First-principles data

WS2 (space group Fd-3m) by DFT-PBEsol → volume per atom 17 Å^3/atom [experiment: WS2 (R3m): volume 17.74 Å³/atom (diffraction)]
SnGe2O6 (space group C2), (010) in-plane biaxial strain of -1% by DFT (LDA) (remark: doubtful: it relaxed to a cell whose proportions differ from the given one's by over 8%) → hole effective mass m_h* harmonically averaged over directions 2.148 m0, energy relative to the unstrained structure 0.693 meV atom⁻¹, avg. in-plane stress (+ = tension) -0.882 GPa
Ga2PAs (space group P3m1), +2.4% biaxial strain in the (0001) plane, other dimensions held by GW (G₀W₀@PBE) → theoretical bandgap 1.0 eV [experiment: unstrained Ga2PAs (alloy, F-43m): band gap 2.0 eV (300 K)]
Sn3Ge5 (space group P-43m) by DFT-PBEsol → heat of formation 0.0 eV atom⁻¹
Pb3BPO3 (space group P63/mmc) by optB86b-vdW (remark: doubtful: it includes the strain energy of another functional's geometry) → heat of formation -1.3 eV atom⁻¹
SrSn2Si2 (space group P-3m1) by DFT-r2SCAN (remark: doubtful: it includes the strain energy of another functional's geometry) → heat of formation -0.1 eV atom⁻¹
Fe3Zr2Ge (space group P63/mmc), -3.6% equibiaxial strain in (0001), other strain components zero by DFT-r2SCAN (remark: doubtful) → energy relative to the unstrained structure 49.53 meV atom⁻¹, avg. in-plane stress (+ = tension) -16.19 GPa
AgCo3Ta2 (space group R-3m) by optB88-vdW (remark: doubtful: it includes the strain energy of another functional's geometry) → heat of formation 0.1 eV atom⁻¹
zinc-blende TaN (space group F-43m) by r²SCAN+rVV10 → volume per atom 13 Å^3/atom [experiment: TaN (P6/mmm): volume 11.28 Å³/atom (diffraction)]
AuGaCl4 (space group C2/m) by HSEsol → theoretical lowest direct bandgap 2.620 eV
Re2SeTe3 (space group P21/m) by LDA (VWN) → average DOS within approximately ±0.4 eV of the Fermi level 0.534 states/eV per atom
Pb2OF5 (space group C2/m) by DFT-PBEsol → hole effective mass m_h* harmonically averaged over directions 1.437 m0
MgCaGe (space group F-43m) by DFT (LDA) → CBM effective mass 0.34 m0
NiCoMo2P2 (space group P-62m), (0001) in-plane biaxial strain of -0.5% by DFT-PBE → average DOS within approximately ±0.4 eV of the Fermi level 0.613 states/eV per atom, energy relative to the unstrained structure 0.905 meV atom⁻¹, avg. in-plane stress (+ = tension) -2.250 GPa
TaLiO3 (space group Pnma) by DFT (LDA) → theoretical lowest direct bandgap 2.567 eV [experiment: TaLiO3 (R3c): smallest direct gap 4.9 eV (298 K)]
WTiLi2O6 (space group P4/m) by DFT-r2SCAN → CBM effective mass 0.52 m0
NaI (space group Fm-3m) by GW (G₀W₀@PBE) → theoretical lowest direct bandgap 5.571 eV [experiment: band gap 5.9 eV (300 K, Tl-activated scintillator)]
HfNb2CN2 (space group P3m1) by DFT (LDA) → cell parameter a 3.130 Å, c-axis lattice parameter 7.641 Å, D_calc 10.36 g/cc, average nearest-neighbor distance ⟨d_NN⟩ 2.199 Å, shortest C–neighbor distance in the first coordination shell 2.199 Å, maximum first-shell bond length around carbon 2.235 Å
Ba2MnMoO6 (space group Fm-3m), +4.5% biaxial strain in the (001) plane, other dimensions held by DFT-PBEsol → highest spin moment of any atom 4.242 μ_B, avg. in-plane stress (+ = tension) 6.682 GPa [experiment: unstrained Ba2MnMoO6 (cubic rock-salt-ordered double perovskite, Fm-3m): ordered moment 4.04 μB (powder, for Mn, neutron diffraction)]
SiGa (space group Pm-3m) by LDA+SOC (remark: doubtful: it includes the strain energy of another functional's geometry) → heat of formation 0.3 eV atom⁻¹
In3AlO6 (space group R3) by MACE-MPA-0 (machine-learned potential) → volume per atom 12 Å^3/atom
löllingite (FeAs2) by DFT-r2SCAN → CBM effective mass 1.40 m0
V4TiSi3 (space group I4/mcm), (001) in-plane biaxial strain of +2.4% by DFT-PBEsol (remark: doubtful: the average over energy may be far from the value at the Fermi level itself, and can even change the other way) → average DOS within approximately ±0.4 eV of the Fermi level 0.829 states/eV per atom
zinc-blende InAs (space group F-43m), -1% biaxial strain in the (001) plane by revPBE+D3(BJ) → volume per atom 28 Å^3/atom [experiment: unstrained InAs (F-43m): volume 27.79 Å³/atom (diffraction)]
ZrSnSe4 (space group I-4), (001) in-plane biaxial strain of +2% by HSE06@PBE → theoretical bandgap 1.9 eV
rock-salt BiSe, under an applied pressure of 2 GPa by rSCAN → volume per atom 28 Å^3/atom [experiment: BiSe (Fm-3m) at ambient pressure: volume 26.87 Å³/atom (diffraction)]
InSe (space group Pnma) by MACE-MPA-0 (machine-learned potential) → total-energy difference E − E_Pnnm 66.25 meV atom⁻¹
In6PNAs4 (space group Pmm2), (001) in-plane biaxial strain of -1.2% by GFN1-xTB (tight binding) → volume per atom 25 Å^3/atom
NbV2TiO8 (space group Pmmm), +1.6% strain along [100], no Poisson relaxation by DFT-PBE → average DOS within approximately ±0.4 eV of the Fermi level 0.505 states/eV per atom, spin polarization around the Fermi energy 80.92 %, highest spin moment of any atom 1.352 μ_B, energy relative to the unstrained structure 3.206 meV atom⁻¹, tension-positive uniaxial stress 6.078 GPa
CuMg3O4 (space group Pm-3m) by DFT (LDA) → average DOS within approximately ±0.2 eV of the Fermi level 0.170 states/eV per atom
RuTiPb2O6 (space group Pmm2), +1.6% equibiaxial strain in (001), other strain components zero by DFT-PBE (remark: doubtful: the k-mesh, or the interpolation on it, may be too coarse) → average DOS within approximately ±0.2 eV of the Fermi level 0.359 states/eV per atom, spin polarization around the Fermi energy 20.91 %
MgCr2S4 (space group Fd-3m) by DFT-r2SCAN → volume per atom 19 Å^3/atom